SnGe₄Si₇ (P3m1) (-1.5% biaxial strain in the (0001) plane) was studied in vdW-DF2, where its volume equals 23.5 Å³/atom. Within r2SCAN-L, Y₁₂TlSn₃ (P4/mmm) is found to have a formation energy of -0.33 eV/atom. CsCuSe (Cmcm) was studied in r2SCAN, where its transverse speed of sound in a polycrystal equals 1.194 km/s and its elastic Debye temperature equals 119.8 K. Within PBEsol, In₃Al₂AsSb₄ (C2) (remark: doubtful: the gap is so narrow that the bands may be inverted) is found to have a mean electron effective mass of 0.03 m_e. Within r2SCAN, CaIrO3-type magnesium metasilicate (at 1.5 GPa) is found to have a reflectance at 589 nm of 7.590 %, a refractive index at 589 nm of 1.760, an extinction coefficient at 589 nm of 0.000, a refractive index at 193 nm of 1.968 and an extinction coefficient at 193 nm of 0.049. Experiment gives MgSiO3 (enstatite (orthorhombic)) at ambient pressure a refractive index of 1.65 (at 589 nm, single value). Within HSE06+D3(BJ), C₃H₂₀N₄O₁₀ (Fmm2) (at 4 GPa) is found to have a volume of 7.1 Å³/atom. Experimentally, C3H20N4O10 (Fmm2) at ambient pressure has a volume of 8.10 Å³/atom (diffraction). Y₂RuZnC (P4/mmm) (+1% biaxial strain in the (100) plane) was studied in r2SCAN, where its density of states within about 0.2 eV of the Fermi level equals 0.271 states/eV per atom, its energy relative to the unstrained cell equals 4.010 meV/atom and its mean in-plane stress, positive in tension equals 3.285 GPa. Within r2SCAN, In₆WO₁₂ (R-3) (+1.6% biaxial strain in the (10-10) plane) is found to have a mean electron effective mass of 0.26 m_e. CaRh₂O₆ (P-31m) was studied in SCAN, where its spin polarisation near the Fermi level equals -98.11 % and its largest spin moment on one atom equals 0.926 μB. HfTiZr₄Si₄ (P4/m) (-2% biaxial strain in the (001) plane) was studied in r2SCAN+SOC, where its density of states within about 0.2 eV of the Fermi level equals 0.861 states/eV per atom, its energy relative to the unstrained cell equals 13.21 meV/atom and its mean in-plane stress, positive in tension equals -5.897 GPa. CaLaY₂Te₄ (P2/m) (-0.8% uniaxial strain along [001]) was studied in HSE06, where its density of states within about 0.2 eV of the Fermi level equals 0.447 states/eV per atom. CsSrH3 (Pm-3m) (+2% uniaxial strain along [001]) was studied in PET-OMat-S (machine-learned potential) (remark: without LO-TO splitting), where its highest zone-center phonon frequency equals 997 cm-1. Within optB88-vdW, Rh4CuAl3 (R-3m) is found to have a density of states within about 0.2 eV of the Fermi level of 0.359 states/eV per atom. Within HSE06, vanadium oxyphosphate (P4₂/mbc) (+2% uniaxial strain along [001]) is found to have a mean electron effective mass of 2.89 m_e. Within rVV10, hexagonal titanium diboride (+2.25% shear strain between [1-100] and [11-20]) is found to have a density of states within about 0.2 eV of the Fermi level of 0.137 states/eV per atom, an energy relative to the unstrained cell of 3.922 meV/atom and a shear stress of 6.498 GPa. Within HSE06, Co₃Ag₃Sn₂ (P-4m2) is found to have a net magnetic moment of 0.65 μB/atom. Within DSH+SOC, C₈H₂₀Cu₂I₂N₄S₄ (P-1) (+0.75% biaxial strain in the (010) plane) is found to have a calculated band gap of 4.90 eV. Within r2SCAN+D3(BJ), tantalum(IV) sulfide (Fmm2) (started as Cmm2) is found to have a density of states within about 0.4 eV of the Fermi level of 0.614 states/eV per atom and an energy relative to the Fmm2 structure of 0.40 meV/atom. Hf₃RuRh₂ (P4/mmm) was studied in MACE-MPA-0 (machine-learned potential), where its elastic constant C44 equals 54.32 GPa, its Poisson's ratio (Hill average) equals 0.370, its longitudinal speed of sound in a polycrystal equals 4.168 km/s, its transverse speed of sound in a polycrystal equals 1.892 km/s and its elastic Debye temperature equals 245.2 K. SbS (P-3m1) was studied in r2SCAN+D3(BJ), where its formation energy equals -0.24 eV/atom. C₁₈H₄Cl₄Sb₄S₄ (P-1) was studied in r2SCAN+D3(BJ), where its formation energy equals 0.19 eV/atom. NbPt₆Ga (P4/mmm) was studied in PBEsol, where its calculated band gap equals 0.00 eV. Within GLLB-SC, K₄CuAgSbBi (Cm) (+0.5% uniaxial strain along [001]) is found to have a calculated band gap of 2.43 eV. RbKC₂O₂ (Cmcm) (-1.5% uniaxial strain along [010]) was studied in CHGNet 0.3.0 (machine-learned potential), where its volume equals 17.6 Å³/atom.